Formula & Symmetry & Functional & Atomic volume [Å³/atom] & experiment \\
\hline
tetragonal Cd3As2 & I4_1/acd & DFT (PBE) & 26.9 & volume = 25.36 Å³/atom (100 K, diffraction) \\